Calculated properties

With DFT-HSE06, we obtain for Ag1 Ti1 Zn2 [Fm-3m, cubic] a B0 of 110 GPa. With DFT-PBEsol, we obtain for Co1 Fe1 Ge1 Ti1 [F-43m, cubic] a B0 of 222 GPa. With MACE-MPA-0 (machine-learned potential), we obtain for Bi4 Sb1 Sc5 [I4/m, tetragonal] a B0 of 61 GPa. Calculations on Ag1 Cu1 [P4/mmm, tetragonal] with DFT-PBEsol yield a B0 of 138 GPa. Calculations on F6 Sn1 Ti1 [Fm-3m, cubic] with DFT (LDA) yield a B0 of 67 GPa. Calculations on Co1 Rh1 Zr2 [Cmmm, orthorhombic] with MACE-MPA-0 (machine-learned potential) yield a B0 of 139 GPa. With DFT-r2SCAN, we obtain for Ga5 Te6 [C2/m, monoclinic] a B0 of 48 GPa. Calculations on tellurium [Pm-3m, cubic] with DFT-r2SCAN yield a B0 of 55 GPa. When Te (P3121) is measured, the bulk modulus is 23 GPa (measurement temperature between 1 and 300 K). With DFT-r2SCAN, we obtain for Cd4S3Te [Pm] a B0 of 54 GPa. Calculations on CTe2 [Cmce] (at 0.5 GPa) with r2SCAN+D3(BJ) yield a B0 of 10 GPa. With PET-OMAD-S (machine-learned potential), we obtain for In8 Sn3 [C2/m, monoclinic] a B0 of 43 GPa. Calculations on YMnIn [C2/m] with DFT-r2SCAN yield a B0 of 82 GPa. Calculations on As1 Ga6 P2 Sb3 [P3m1, trigonal] with SevenNet-l3i5 (machine-learned potential) yield a B0 of 50 GPa. With DFT-r2SCAN, we obtain for AgNi4Sn [F-43m] a B0 of 163 GPa. Calculations on Ba1 Co1 Ge2 Pb1 [I4mm, tetragonal] with DFT-PBEsol yield a B0 of 75 GPa. Calculations on Co1 Fe3 Hf4 [Pmmm, orthorhombic] with PET-OMat-S (machine-learned potential) yield a B0 of 161 GPa. With PET-OMAD-S (machine-learned potential), we obtain for Ag1 Au1 Ge4 La4 [Cm, monoclinic] a B0 of 64 GPa. With GFN1-xTB (tight binding), we obtain for gamma-copper monobromide a B0 of 51 GPa. In experiments on it, the bulk modulus is 36.6 GPa (powder, high-pressure neutron diffraction). With DFT-PBEsol, we obtain for Co6 Ni3 Ti2 W1 [R3m, rhombohedral] a B0 of 253 GPa. With PET-OMat-S (machine-learned potential), we obtain for Ba2 Ge1 Mg6 Si2 [Ima2, orthorhombic] a B0 of 40 GPa. Calculations on Fe3 Mn1 Pd1 Pt5 [Pmm2, orthorhombic] (with the lattice vectors of MnFe3PdNi5) with DFT-PBEsol (remark: doubtful) yield a B0 of 545 GPa. Calculations on Al1 Cu3 In2 Ir6 [C2/m, monoclinic] with PET-OMat-S (machine-learned potential) yield a B0 of 188 GPa. With SevenNet-l3i5 (machine-learned potential), we obtain for Cu3 S4 Sb1 [Amm2, orthorhombic] (Ima2 ordering) a B0 of 58 GPa. Calculations on Pd5 Si1 Ta1 [P4/mmm, tetragonal] with optB88-vdW yield a B0 of 183 GPa. With DFT (LDA), we obtain for molybdenum(IV) selenide [C2/m, monoclinic] a B0 of 56 GPa. In experiments on MoSe2 (P63/mmc), the bulk modulus is 45.7 GPa. Calculations on Hf2 Mn1 [I4/mmm, tetragonal] with DFT-HSE06 yield a B0 of 129 GPa. Calculations on Ag1 In1 Se4 Zn2 [Pm, monoclinic] with SG4 yield a B0 of 57 GPa. Calculations on Co6 Ni1 Si2 Ti2 [P3m1, trigonal] with SevenNet-l3i5 (machine-learned potential) yield a B0 of 170 GPa. With DFT (LDA), we obtain for PbO [Fm-3m] (on the lattice of BaO) a B0 of 42 GPa. Experimentally, unstrained PbO (phase not stated) has a bulk modulus of 23.1 GPa. Calculations on ScPO4 [Cmcm] with SevenNet-l3i5+D3(BJ) (machine-learned potential) yield a B0 of 90 GPa. With SevenNet-0 (machine-learned potential), we obtain for AgCuHgSnTe4 [I-4] a B0 of 40 GPa. With DFT-PBEsol, we obtain for Cd5 Mn1 Pt6 [Immm, orthorhombic] a B0 of 172 GPa.